SrMg$_{2}$Au$_{2}$Al$_{2}$ in #166
functional: rev-vdW-DF2
density of states N(E) averaged over approximately E$_{F}$ ± 0.2 eV: 0.495 states/eV per atom

Y$_{2}$Mn$_{3}$NiSi$_{4}$ in #115
functional: SevenNet-l3i5 (machine-learned potential)
bulk modulus: 121 GPa

V$_{2}$Al in #139, using the Nb$_{2}$Al cell parameters
functional: rev-vdW-DF2
calculated energy band gap: 0.00 eV

Nb$_{2}$CoAl$_{4}$ in #8, ferromagnetic (110) planes stacked antiferromagnetically
functional: r²SCAN
density ρ: 5.429 g cm⁻³
average nearest-neighbor distance: 2.616 Å

CuAu-ordered CuInS2 in P-4m2, -1.6% biaxial strain in the (001) plane
functional: LDA
volume per atom: 19.9 Å3/atom
experimental value: unstrained CuInS2 (I-42d): volume 21.22 Å³/atom (diffraction)

CaMgZn$_{2}$Al$_{2}$ in #164
functional: AM05
remark: doubtful: it includes the strain energy of another functional's geometry
enthalpy of formation: -0.16 eV/atom

Al$_{4}$GaN$_{4}$As in #119, under uniaxial strain of +3% in the [001] direction
functional: WC
density of states N(E) averaged over approximately E$_{F}$ ± 0.2 eV: 0.121 states/eV per atom

CsNa$_{2}$As in #225
functional: TASK
calculated smallest valence-to-conduction band gap at the same k-point: 2.757 eV

MgCu2SiSe4 in Pmn21, -1% uniaxial strain along [010]
functional: HSE06
calculated energy band gap: 2.16 eV

RuRhCo$_{6}$ in #25, +1% biaxial strain parallel to (001)
functional: PBEsol
remark: doubtful
energy difference ΔE with respect to the unstrained lattice: 3.019 meV/atom

ordered Sn$_{0.5}$Si$_{6.5}$C in #111
functional: MACE-MPA-0 (machine-learned potential)
elastic stiffness constant C$_{44}$: 43.11 GPa
Poisson's ratio (Voigt–Reuss–Hill average): 0.316
hardness (Vickers, empirical estimate): 4.847 GPa
polycrystalline longitudinal sound velocity: 6.399 km s⁻¹
aggregate shear-wave velocity V$_{S}$: 3.322 km s⁻¹
Θ$_{D}$ (elastic): 421.4 K

LuYO$_{4}$ in #8
functional: PBEsol
hole eff. mass (directional harmonic avg.): 1.971 m₀